DFT results

| crystal | symmetry | system | measured | method | remark | result |
|---|---|---|---|---|---|---|
| CHf4Si | Imma, orthorhombic | - | - | PET-OMAD-S (machine-learned potential) | without LO-TO splitting | highest zone-center phonon 563 cm-1 |
| ordered Ga0.5Al0.5P | P-4m2, tetragonal | - | - | r2SCAN | doubtful: it includes the strain energy of another functional's geometry | formation energy -0.63 eV/atom |
| GeN2OSi | Cc, monoclinic | +1.5% biaxial (001) strain at constant perpendicular cell length | - | MACE-MPA-0 (machine-learned potential) | - | energy relative to the unstrained cell 4.595 meV/atom; mean in-plane stress, positive in tension 3.692 GPa |
| ordered Zr0.25Hf0.75O2 | Immm, orthorhombic | - | - | PBEsol | - | hole mass (harmonic mean over directions) 1.943 m_e |
| InGaPSb | P3m1 | - | - | PBEsol | - | lattice constant a 4.198 Å; lattice constant c 7.068 Å; density 5.191 g/cm³; mean distance to the nearest neighbour 2.551 Å; shortest distance from Ga to its first shell of neighbours 2.504 Å; longest distance from Ga to its first shell of neighbours 2.656 Å |
| Ni2OsSi | Fm-3m, cubic | - | - | PBE | - | volume 12.0 Å³/atom |
| InPb4PdY2 | P4/mmm, tetragonal | - | - | PBE | without LO-TO splitting | highest zone-center phonon 153 cm-1 |
| In3GaSbBi3 | Pmm2 | - | - | LDA | doubtful | density of states within about 0.2 eV of the Fermi level 0.301 states/eV per atom |
| germanium (Ge) | P43212, tetragonal | - | volume 20.45 Å³/atom (diffraction) | LDA | - | volume 20.0 Å³/atom |
| TaNbAsP | Imm2 | +1% uniaxial strain along [100] | - | PBE | - | longest distance from Ta to its first shell of neighbours 2.628 Å; mean transverse strain -0.311 % |
| alpha-PbO2-type titanium dioxide | - | - | TiO2 (P42/mnm): volume 10.41 Å³/atom (diffraction) | MACE-MPA-0 (machine-learned potential) | - | volume 10.6 Å³/atom |
| ordered BaHf0.25Zr0.25Ti0.5O3 | Amm2, orthorhombic | -1% equibiaxial strain in (100) | - | r2SCAN | doubtful | hole mass (harmonic mean over directions) 1.331 m_e |
| Nb4Ru8TaTi3 | P4mm, tetragonal | +1% equibiaxial strain in (100) | - | PET-OMat-S (machine-learned potential) | - | volume 15.7 Å³/atom |
| In2GaAlP4 | R3m | - | Al0.25Ga0.25In0.5P (alloy, F-43m): band gap 2.25 eV (disordered alloy, at direct-indirect crossover composition) | LDA | - | computed band gap 0.66 eV |
| CO2 | P3221 | - | - | PW91 | - | energy relative to the P6422 structure -159.1 meV/atom |
| cesium lead chloride (CsPbCl3) | R3m, rhombohedral | -1% equibiaxial strain in (0001) | - | RPBE | - | computed smallest direct gap 1.955 eV |
| O6SnSr2Ti | P4/mmm, tetragonal | - | - | LAK | doubtful | electron effective mass 0.73 m_e |
| ordered In0.2Ga0.6Al0.2As | Imm2, orthorhombic | - | - | PBEsol | doubtful: the gap is so narrow that the bands may be crossed or inverted | computed band gap 0.13 eV |
| Co2CuNi | Imm2, orthorhombic | under +3.6% shear between [100] and [010] | - | vdW-DF-cx | - | magnetic moment 0.94 μB/atom |
| MoReTe4 | - | sheet, +2.4% uniaxial strain along a shortest lattice vector | - | LDA | - | work function 4.64 eV |
| CuI | - | sheet, +1.5% uniaxial strain in its plane, at right angles to a shortest lattice vector | - | PBEsol+D3(BJ) | - | ionization potential 4.63 eV |
| CrS2Tl | R3m, rhombohedral | - | volume 19.80 Å³/atom (diffraction) | PBE | - | volume 22.0 Å³/atom |
| CoNbO2S2 | Pm, monoclinic | at 8 GPa | - | PBE | - | computed band gap 0.23 eV |
| matlockite ClFPb | - | - | - | AM05 | - | elastic constant C33 71.76 GPa; elastic constant C44 19.37 GPa; Poisson's ratio (Hill average) 0.336; longitudinal speed of sound in a polycrystal 3.453 km/s; transverse speed of sound in a polycrystal 1.715 km/s; elastic Debye temperature 209.8 K |